Within Stillinger-Weber (force field), Hg6ZnS2Se5 in R3m is found to have a lowest Γ-point phonon frequency excluding acoustic modes (imaginary reported as negative) of 19.61 cm^-1.

Mg5Ni in P4/mmm was studied in EAM (force field) (remark: doubtful: it relaxed to a cell whose proportions differ from the given one's by over 8%), where its stiffness matrix element C44 equals 28.17 GPa, its Poisson's ratio from the Hill-averaged bulk and shear moduli equals 0.311, its longitudinal sound velocity vl (polycrystalline) equals 5.473 km s⁻¹, its transverse acoustic velocity vT in polycrystalline form equals 2.868 km s⁻¹ and its ΘD (elastic) equals 347.5 K.

Within PBEsol, Ca2In3GaTe8 in Pm (remark: doubtful) is found to have a static dielectric constant of 18.7.

Within GFN1-xTB (tight binding), BeTe in F-43m (+1.5% shear strain between [110] and [001]) (remark: without LO-TO splitting) is found to have a highest-frequency Γ mode without LO–TO splitting of 632 cm^-1. As measured, BeTe (F-43m) has a highest zone-centre phonon of 461 cm⁻¹ (film, Raman scattering).

Within EAM (force field), TaW3 in Immm (biaxial ε∥ = -1%, (001) plane) (remark: without LO-TO splitting) is found to have a highest-frequency Γ mode without LO–TO splitting of 219 cm^-1.

Within r2SCAN, Cs4TlI3Cl2 in P1 is found to have a CBM effective mass of 1.30 m₀.

NbNiAg in P63/mmc was studied in r2SCAN-L, where its calculated band-gap energy equals 0.00 eV.

Na2HgO2 in I4/mmm (-1.5% uniaxial strain along [100]) was studied in PBEsol, where its calculated direct gap Eg,dir equals 1.729 eV.

Within PBEsol, La2PtCu in Amm2 (biaxial ε∥ = -3.6%, (100) plane) is found to have an atomic volume of 23.6 A^3/atom.

Within TM, AgAl2B6 in P6/mmm is found to have a density of states within about 0.2 eV of the Fermi energy of 0.191 states/eV per atom.

Within HSE06, ZrZnSn2 in P4/mmm (on the lattice of ZrZnAl2) (remark: without LO-TO splitting) is found to have a highest-frequency Γ mode without LO–TO splitting of 275 cm^-1.

Z-phase TaCrN in P4/nmm was studied in mBEEF, where its calculated band-gap energy equals 0.00 eV.

InGaB2P3Sb in Cm was studied in r2SCAN (remark: without LO-TO splitting), where its highest-frequency Γ mode without LO–TO splitting equals 677 cm^-1.

Hf4SnC2As in P-6m2 was studied in r2SCAN-L, where its formation enthalpy equals -0.94 eV atom⁻¹.

MgRhCu2 in I-4m2 was studied in PBEsol, where its K0 equals 143 GPa.

Within mBEEF, TiNb2WN4 in Pmm2 is found to have a density of states within about 0.2 eV of the Fermi energy of 0.182 states/eV per atom.

Within r2SCAN, CdPbF6 in R-3 (remark: without LO-TO splitting) is found to have a highest-frequency Γ mode without LO–TO splitting of 541 cm^-1.

Within HSE06, Mg2In2O5 in R3m (uniaxial [0001] strain of +3%) is found to have a calculated band-gap energy of 2.92 eV.

Zr2Ti3VO2 in Imm2 (uniaxial [010] strain of -2.4%) was studied in r2SCAN+D3(BJ)+SOC, where its atomic volume equals 13.9 A^3/atom.

Within DD-r2SCANH, Rb2SeCl4IBr in I4mm (+1.5% shear strain between [100] and [001]) is found to have a calculated direct gap Eg,dir of 3.556 eV.

Within r2SCAN, Mg4ZnSSe4 in R3m is found to have a hole eff. mass (directional harmonic avg.) of 0.522 m₀.

Fr2CuAgO4 in Amm2 was studied in PBEsol+U, where its atomic volume equals 23.6 A^3/atom.

Within rigid-ion Morse (force field), MgZr2O5 in Cmcm is found to have a G_VRH of 68.67 GPa, a VRH Young's modulus of 180.4 GPa, a Poisson's ratio from the Hill-averaged bulk and shear moduli of 0.314, a longitudinal sound velocity vl (polycrystalline) of 7.665 km s⁻¹, a transverse acoustic velocity vT in polycrystalline form of 3.992 km s⁻¹ and a ΘD (elastic) of 554.3 K.

Li2GeF6 in P-31m was studied in r2SCAN, where its atomic volume equals 9.6 A^3/atom. As measured, Li2GeF6 (P321) has a volume of 10.48 Å³/atom (diffraction).

Within HSE06, TeO3 in R-3c is found to have a calculated band-gap energy of 2.91 eV. As measured, TeO3 (R-3c) has a band gap of 3.1 eV (reanalysis of a published diffuse reflectance spectrum).

Sn5Ge4Pb3 in Cm was studied in HSE06, where its formation enthalpy equals 0.17 eV atom⁻¹.

Within HSE06, Hf3NbC2N2 in Cmmm is found to have a density of states within about 0.2 eV of the Fermi energy of 0.245 states/eV per atom.

Within PBEsol, PbSe2 in Pa-3 (keeping the PbS2 lattice) is found to have an average nearest-neighbor distance of 2.539 Å and an average distance from the Se site to the atoms in its nearest-neighbour shell of 2.352 Å.

Within HSE06, Be4SeO3 in P-43m is found to have a calculated band-gap energy of 2.67 eV.

Within SevenNet-0 (machine-learned potential), AlB2P2As in Imm2 (external pressure of 5 GPa) (remark: doubtful: it relaxed to a cell whose proportions differ from the given one's by over 8%) is found to have an atomic volume of 14.2 A^3/atom.

Within r2SCAN, Ti4W5 in P-3m1 is found to have an atomic volume of 16.0 A^3/atom.

Within MACE-MPA-0 (machine-learned potential), BaMgPdCd in R3m is found to have a lowest Γ-point phonon frequency excluding acoustic modes (imaginary reported as negative) of 58.51 cm^-1.